Computed values

| compound | symmetry | case | theory | result | experiment |
|---|---|---|---|---|---|
| Co2OsGe4Te2 | P21/c | - | DFT (r2SCAN) | mass density 8.53 g/cm³; energy relative to the most stable decomposition products 75 meV per atom; E_coh 4.22 eV/atom | - |
| (001)-oriented In2(O2)F4 surface | No. 12 | - | r2SCAN+rVV10 | VBM depth below vacuum (semi-local functional) 7.61 eV; electron affinity (semilocal DFT) 5.28 eV | - |
| Ga2Te3 | C2221 | - | r2SCAN+rVV10 | bulk modulus B 34 GPa | - |
| K2NbF7 | No. 14 | - | hybrid DFT (HSE06) | calculated energy gap 7.0 eV | - |
| (110)-oriented chalcopyrite BeSiP2 surface | - | - | DFT (r2SCAN) | ionization potential 5.8 eV | - |
| (110)-oriented NaNO3 surface | No. 212 | - | r2SCAN+rVV10 | γ_surf 0.2 J/m2 | - |
| B7O2N5F2 | No. 4 | - | hybrid DFT (HSE06) | calculated energy gap 6.0 eV | - |
| Zn2ScTe4 | No. 166 | - | r2SCAN+rVV10 | net magnetization 0.0 Bohr magnetons per atom | - |
| ThTaN3 | No. 63 | - | DFT (r2SCAN) | mass density 11.62 g/cm³; energy relative to the most stable decomposition products 152 meV per atom; E_coh 7.21 eV/atom; DOS at E_F 0.04 per eV per atom | - |
| (210)-oriented Co3ZnN surface | No. 221 | - | DFT (r2SCAN) | γ_surf 1.9 J/m2 | - |
| Mn3B | No. 86 | - | DFT (r2SCAN) | average volume per atom 10 Å³/atom | - |
| Mn2CoSn | No. 44 | - | DFT (r2SCAN) | shear modulus G 43 GPa; elastic modulus (E) 113 GPa | - |
| Cu2MgGeO4 | No. 13 | - | DFT (r2SCAN) | mass density 5.49 g/cm³; energy relative to the most stable decomposition products 11 meV per atom; E_coh 4.74 eV/atom | - |
| Pd5Pt3As16 | No. 2 | non-spin-polarized | r2SCAN+rVV10 | formation energy from the elements -0.4 eV/atom | - |
| ScTiN2 | No. 166 | - | DFT (r2SCAN) | average volume per atom 10 Å³/atom | - |
| wurtzite-derived Zn3WN4 | - | - | hybrid DFT (HSE06) | calculated direct gap E_g^dir 4.08 eV; calculated E_gap with SO coupling 3.88 eV | band gap 4.0 eV (powder, diffuse reflectance) |
| (210)-oriented Co4Ge3As surface | No. 31 | - | DFT (r2SCAN) | vacuum work function 4.9 eV | - |
| cubic Laves phase CuBe2 | - | - | DFT (r2SCAN) | average volume per atom 9 Å³/atom | - |
| Ti5CN4 | R-3m | (10-110) surface | the study of adsorption in HSE06+D4 (starting from r2SCAN's structures) | HSE06-D4 E_ad of H 0.09 eV | - |
| InSn3Bi | No. 11 | - | r2SCAN+rVV10 | formation energy from the elements 0.1 eV/atom | - |
| YHfGe | No. 129 | - | DFT (r2SCAN) | formation energy from the elements -0.7 eV/atom | - |
| Ca15ZnO16 | No. 141 | - | r2SCAN0 | average volume per atom 12 Å³/atom | - |
| PdTiO3 | R-3 | (10-14) surface, on: cation | r2SCAN+U | adsorption energy E_ads of CO on a surface metal or metalloid cation -1.52 eV; adsorption energy E_ads of H2O on a surface metal or metalloid cation -0.99 eV; adsorption energy difference (CO minus H2O) at a metal or metalloid cation site -0.53 eV | - |
| V2PtC | P63/mmc | - | DFT (r2SCAN) | shear modulus G 128 GPa; elastic modulus (E) 330 GPa | - |
| Hf6Be2PbSi4Te2 | No. 65 | - | r2SCAN+rVV10 | shear modulus G 70 GPa; elastic modulus (E) 170 GPa | - |
| GdMgZn2N16H32Cl8 | No. 10 | - | r2SCAN+rVV10 | calculated energy gap 0.6 eV | - |
| RbMg2AsI2 | No. 115 | - | hybrid DFT (HSE06) | calculated energy gap 2.5 eV | - |
| PbZr2O2 | I4/mmm | - | DFT (r2SCAN) | mass density 8.59 g/cm³; energy relative to the most stable decomposition products 106 meV per atom; E_coh 6.24 eV/atom; DOS at E_F 0.48 per eV per atom | - |
| KNaLa2TiVO8 | No. 99 | - | DFT (r2SCAN) | mass density 4.96 g/cm³; energy relative to the most stable decomposition products 34 meV per atom; E_coh 6.09 eV/atom | - |
| Zr3Cu3GeSi2 | No. 69 | - | DFT (r2SCAN) | net magnetization 0.0 Bohr magnetons per atom | - |
| TaW3Bi | No. 129 | - | r2SCAN+rVV10 | net magnetization 0.0 Bohr magnetons per atom | - |
| MnFe6Si | Cmmm | - | DFT (r2SCAN) | lowest energy change on exchanging the positions of two dissimilar atoms -0.04 eV | - |